MgO2Zn (#26), (120) slab / r2SCAN / surface energy σ 1.32 J m⁻²
CoLa4Sn (#12), (110) slab, NSP calculation / PBEsol / workfunction 3.06 eV
Br4CuGa (#112) / r2SCAN+rVV10 / E_f -0.75 eV atom⁻¹
Ba2O5Sc2 (#46), temperature: 300 / Boltzmann equation in the hybrid HSE06 / direction-averaged lattice thermal conductivity κ_lat at 300 K from the HSE06 phonon BTE 2.85 W/mK / lattice contribution to the thermal conductivity at 300 K, minimized over direction (Boltzmann equation, HSE06 hybrid functional) 2.40 W/mK / highest-to-lowest directional ratio of lattice thermal conductivity κl at 300 K obtained by solving the BTE with HSE06 1.40 / mean fractional phonon linewidth ⟨Γ/ω⟩ at T = 300 K from HSE06 4.1 % / off-diagonal fraction κOD/κL at 300 K from phonon Boltzmann transport at the HSE06 level 16.97 %
Zn2SiO4 (zinc orthosilicate) (#122) / r2SCAN / volume per atom 11.3 Å³/atom; vs expt.: Zn2SiO4 (R-3): volume 12.42 Å³/atom (diffraction)
Ta3Zn2N (P4132) / r2SCAN, harmonic / upper limit of the r2SCAN phonon spectrum 651 cm-1 / r2SCAN minimum phonon frequency ω_min over cell-doubling modes (< 0 if imaginary) 72 cm-1 / ω_upper/ω_lower of the lowest phonon gap (r2SCAN, 1 if none) 2.55 / volumetric lattice heat capacity CV/V at 298 K from r2SCAN harmonic phonons 2.606 MJ/(m³·K)
I3Pb2Pr4 (#164) / rev-vdW-DF2 (remark: 4f moments left out) / net magnetic moment μ 0.00 μB/atom
LiNbO3-type LiO3U / r2SCAN+U / volume per atom 12.8 Å³/atom
calcium metagermanate perovskite (#62) / r2SCAN / volume per atom 10.4 Å³/atom; vs expt.: volume 10.32 Å³/atom (diffraction)
hexagonal GST147 (#164), (10-14) slab / r2SCAN+D4 / surface energy σ 0.34 J m⁻²
Bi6WO12 (R-3) / HSE06 / clamped-ion dielectric permittivity ε(∞) 5.37 / min. optical phonon freq. (Γ point) 59 cm-1 / maximum phonon frequency ω_max at Γ (with NAC) 843 cm-1
Sr2GdRuO6 (P21/c) / r2SCAN / maximum local magnetic moment 6.82 μ_B / volume magnetization μ0M 0.00 T / ferromagnetic stabilization energy relative to the lowest competing magnetic order -34 meV per magnetic atom